{"formula": "tetragonal Ba2ZrSnSe6", "sg": "P4/mmm", "xc": "DFT-PBEsol", "mass density [g/cm³]": 5.529, "⟨dNN⟩ [Å]": 2.823, "cell parameter a [Å]": 5.227, "lattice parameter c [Å]": 10.54, "avg. NN distance at the Se site (2 neighbors) [Å]": 2.620}
{"formula": "CuAu-type In0.5Ga0.5As", "xc": "DFT-PBE", "remark": "doubtful", "elastic-constant Debye temperature TD [K]": 261.3}
{"formula": "trigonal EuMg2Sb2", "sg": "P-3m1", "case": "using the CaMg2Sb2 cell parameters", "xc": "DFT (r2SCAN)", "net magnetic moment μ [μ_B/atom]": 1.40, "observed": "unstrained EuMg2Sb2 (trigonal CaAl2Si2-type, P-3m1): saturation moment per atom = 1.4 μB (single crystal, in a saturating field, 1.8 K, isothermal magnetization up to 5.5 T)"}
{"formula": "tetragonal ordered InP0.25As0.75", "sg": "I-42m", "xc": "PET-OMAD-S (machine-learned potential)", "compression modulus [GPa]": 55}
{"formula": "tetragonal PbCdO2", "sg": "P4mm", "case": "using the PbZnO2 cell parameters", "xc": "HSE06@PBE", "theoretical VBM–CBM gap [eV]": 2.00}
{"formula": "monoclinic ordered Mg0.375Zn0.625O", "sg": "Pm", "case": "Pm ordered phase, 54% dissimilar pairs", "xc": "rigid-ion Morse (force field)", "atomic volume [Å3/atom]": 11.8}
{"formula": "SnCdSSe", "case": "2D form", "xc": "hybrid DFT (HSE06)", "theoretical Eg (direct) [eV]": 1.137}
{"formula": "TaNb4C5", "sg": "R-3m", "case": "+4.5% biaxial strain in the (0001) plane, other dimensions held", "xc": "LDA (VWN)", "remark": "doubtful: the k-mesh, or the interpolation on it, may be too coarse", "N(E) within ~0.2 eV of EF [states/eV per atom]": 0.439}
{"formula": "monoclinic FeSi", "sg": "C2/m", "xc": "revPBE", "remark": "doubtful: it includes the strain energy of another functional's geometry", "formation enthalpy [eV atom⁻¹]": -0.31, "observed": "FeSi (P213): formation enthalpy = -18.8 kcal/mol (293 K, aluminium solution calorimetry)"}
{"formula": "orthorhombic PtCu5", "sg": "Cmmm", "case": "[001] axis strained uniaxially by +2%", "xc": "DFT (r2SCAN)", "atomic volume [Å3/atom]": 12.2}
{"formula": "epsilon-MoO3", "xc": "DFT (LDA)", "atomic volume [Å3/atom]": 11.8, "observed": "MoO3 (Pnma): volume = 12.68 Å³/atom (293 K, diffraction)"}
{"formula": "trigonal Ga5BAs6", "sg": "P3m1", "case": "under biaxial strain of +3% in the (10-10) plane", "xc": "DFT-PBEsol", "remark": "doubtful", "E_strain [meV/atom]": 17.48}
{"formula": "tetragonal Fe2Co3Ag3", "sg": "P4mm", "xc": "DFT-PBEsol", "net magnetic moment μ [μ_B/atom]": 1.29}
{"formula": "rutile SnO2", "sg": "P42/mnm", "xc": "PET-OMAD-S+D3(BJ) (machine-learned potential)", "C11 [GPa]": 154.2, "C12 [GPa]": 241.6, "C13 [GPa]": 143.4, "C33 [GPa]": 399.0, "C44 [GPa]": 89.12, "observed": "C11 = 261.7 GPa (cassiterite (rutile structure), 298 K), C12 = 177.2 GPa (cassiterite (rutile structure), 298 K), C13 = 155.5 GPa (cassiterite (rutile structure), 298 K), C33 = 449.6 GPa (single crystal), C44 = 103 GPa (single crystal, ultrasonic pulse superposition)"}
{"formula": "monoclinic Fe4PtNi3", "sg": "C2/m", "case": "under biaxial strain of +0.5% in the (001) plane", "xc": "DFT-PBE", "net magnetic moment μ [μ_B/atom]": 1.63}
{"formula": "double perovskite Cs2CuBiCl6", "sg": "Fm-3m", "xc": "PET-MAD-S 1.6 (machine-learned potential)", "atomic volume [Å3/atom]": 28.9}
{"formula": "monoclinic Li2CdSiO4", "sg": "C2/m", "case": "under biaxial strain of -1.2% in the (001) plane", "xc": "DFT-PBEsol", "cell parameter a [Å]": 9.557, "lattice constant b [Å]": 2.793, "lattice parameter c [Å]": 5.719, "mass density [g/cm³]": 4.774, "⟨dNN⟩ [Å]": 1.895, "shortest Si–X distance (X in the first shell) [Å]": 1.769}
{"formula": "Li3VTe3S", "sg": "R3m", "xc": "DFT-PBEsol", "mass density [g/cm³]": 3.309, "⟨dNN⟩ [Å]": 2.368, "cell parameter a [Å]": 8.334, "lattice parameter c [Å]": 12.18, "V-site bond distance averaged over the first neighbor shell [Å]": 2.137}
{"formula": "monoclinic ordered Ge0.5Si0.5O2", "sg": "Cc", "case": "(001)-plane biaxial strain: -2.4%, cell clamped out of plane", "xc": "DFT-PBE", "electron band mass [mₑ]": 0.55}
{"formula": "wurtzite InAs", "case": "under biaxial strain of -4.5% in the (0001) plane", "xc": "GFN1-xTB (tight binding)", "remark": "without LO-TO splitting", "top zone-centre optical mode [cm-1]": 250, "observed": "InAs (P63mc): highest zone-centre phonon = 217.2 cm⁻¹ (nanostructure, 78 K, Raman scattering)"}
{"formula": "HfW2N3", "sg": "P-3m1", "xc": "DFT-PBE", "N(E) within ~0.2 eV of EF [states/eV per atom]": 0.389}
{"formula": "NbVW2", "sg": "P2/m", "case": "+2.4% uniaxial strain along [010]", "xc": "DFT-PBE", "atomic volume [Å3/atom]": 16.0}
{"formula": "Ge2Cd2SeTe3", "sg": "Pmmm", "xc": "PET-OMat-S (machine-learned potential)", "formation enthalpy [eV atom⁻¹]": -0.20}
{"formula": "rhombohedral NaNbN2", "sg": "R-3m", "case": "under biaxial strain of +3% in the (0001) plane", "xc": "SCAN", "electron band mass [mₑ]": 0.70}